* NbRuRhGa [F-43m, No. 216]: HISS (remark: without LO-TO splitting) highest optical phonon frequency at Γ 198 cm-1
* Al$_3$InP$_2$AsSb [P1, No. 1]: DFT-r2SCAN average volume per atom 24.3 Å³/atom
* MnHfO$_3$ [R-3, No. 148]: DFT-HSE06 ΔE$_f$ -2.91 eV/atom
* Ba$_3$SiSeS$_3$O [R3m, No. 160]: MACE-MPA-0 (machine-learned potential) Voigt–Reuss–Hill shear modulus 17.12 GPa, E$_{VRH}$ 44.90 GPa, single-crystal elastic constant C11 74.31 GPa, single-crystal elastic constant C12 35.28 GPa, single-crystal elastic constant C13 25.10 GPa, single-crystal elastic constant C33 49.04 GPa
* Y$_2$S$_2$Se [Immm, No. 71]: DFT-PBEsol n$_∞$ (orientational average) 2.568
* PrGaSe2 [Pm]: PBEsol+U maximum atom-resolved spin moment 1.979 Bohr magnetons
* Li$_4$OI$_2$ [I4/mmm, No. 139]: DFT-PBEsol (remark: doubtful: two programs disagree under PBEsol; without LO-TO splitting) highest optical phonon frequency at Γ 568 cm-1
* In5AlP2As4 [R3]: DFT-r2SCAN ΔE$_f$ -0.42 eV/atom
* hexagonal Sb$_2$Te, under uniaxial strain of +1.6% in the [1-100] direction: rVV10 average volume per atom 33.8 Å³/atom
* ScAuAg [I4mm, No. 107]: BLYP mean density of states in a window of roughly ±0.4 eV centred on E$_F$ 0.392 states/eV per atom
* rock-salt NaBr [Fm-3m], +3.38% shear strain between [110] and [001]: DFT-HSE06 calculated min. direct gap 5.267 eV, total energy per atom referenced to zero strain 0.985 meV atom⁻¹, stress in shear 0.347 GPa; vs expt.: unstrained NaBr (rock-salt, Fm-3m): band gap 7.5 eV (approximate)
* Mo$_2$Al [I4/mmm, No. 139]: DFT-r2SCAN mean density of states in a window of roughly ±0.2 eV centred on E$_F$ 0.770 states/eV per atom, average electron speed at the Fermi level 3.565 10⁵ m/s, direction-averaged ω$_p$ 4.901 eV, unscreened plasma energy in the basal plane 4.632 eV, intraband plasma energy for polarisation parallel to the c axis 5.398 eV, orientationally averaged ρλ figure of merit 9.259 10⁻¹⁶ Ω m²
* KIF$_6$ [R-3, No. 148]: RS-DDH calculated min. direct gap 7.162 eV
* YAlO3 [Pnma], +2.4% uniaxial strain along [100]: DFT-r2SCAN largest Y–ligand distance in the first coordination shell 2.553 Å, mean transverse normal strain -0.610 %
* MnFeNiGa [F-43m], at 2.5 GPa: DFT-HSE06 (remark: doubtful) average volume per atom 12.8 Å³/atom
* FeTaCSe$_2$ [P3m1, No. 156]: HSE06+D3(BJ) ΔE$_f$ -0.29 eV/atom
* HfTiPd$_2$W$_2$ [Imm2, No. 44], under uniaxial strain of +2.25% in the [010] direction: PET-OMat-S (machine-learned potential) (remark: without LO-TO splitting) highest optical phonon frequency at Γ 273 cm-1
* Cs$_2$TlIrCl$_6$ [Fm-3m, No. 225]: DFT-r2SCAN lowest q = 0 optical phonon frequency ν$_{opt}$ (minus sign if imaginary) 31.93 cm-1
* MgSnF6 [Fm-3m]: DFT-HSE06 calculated band gap 7.56 eV
* Y$_2$Pt$_3$PdGa$_2$ [P3m1, No. 156]: TPSS (remark: doubtful: it includes the strain energy of another functional's geometry) ΔE$_f$ -1.00 eV/atom
* Zn$_4$NiAu [P4/mmm, No. 123]: DFT-HSE06 mean density of states in a window of roughly ±0.2 eV centred on E$_F$ 0.236 states/eV per atom
* CdZnSSe [P3m1], -1.6% biaxial strain in the (0001) plane: DFT-HSE06 (remark: without LO-TO splitting) highest optical phonon frequency at Γ 334 cm-1
* BiInO$_3$ [Pna2$_1$, No. 33]: DFT-HSE06 (remark: doubtful: two programs disagree under PBEsol) largest Bi–ligand distance in the first coordination shell 2.930 Å
* MoTe$_2$ [P-6m2, No. 187]: r²SCAN+rVV10 average volume per atom 28.3 Å³/atom; vs expt.: MoTe2 (P63/mmc): volume 24.96 Å³/atom (diffraction)
* Li2ZnSnS2Se2 [C2]: DFT-r2SCAN mean nearest-neighbour (NN) distance of lithium for a coordination number of 4 2.468 Å
* InLiSn [F-43m, No. 216]: r²SCAN+rVV10 calculated band gap 0.00 eV
* Ca2MgN2 [C2/m], -1% biaxial strain in the (001) plane: DFT-HSE06 average volume per atom 17.3 Å³/atom
* SrPtGe2 [R-3m]: r²SCAN+rVV10 mean density of states in a window of roughly ±0.2 eV centred on E$_F$ 0.293 states/eV per atom, average electron speed at the Fermi level 7.476 10⁵ m/s
* MgNbPt2 [P4/mmm]: DFT (LDA) Voigt–Reuss–Hill shear modulus 104.2 GPa, E$_{VRH}$ 266.2 GPa, single-crystal elastic constant C11 357.8 GPa, single-crystal elastic constant C12 90.41 GPa, single-crystal elastic constant C13 155.6 GPa, single-crystal elastic constant C33 276.3 GPa
* Hf$_2$S [P6$_3$/mmc, No. 194]: DFT-r2SCAN average volume per atom 19.4 Å³/atom
* Hf$_3$NbC$_2$Si$_2$ [P3m1, No. 156]: DFT-HSE06 calculated band gap 0.00 eV
* Hg$_2$GeSiAs$_4$ [I-4, No. 82]: mBEEF ΔE$_f$ -0.05 eV/atom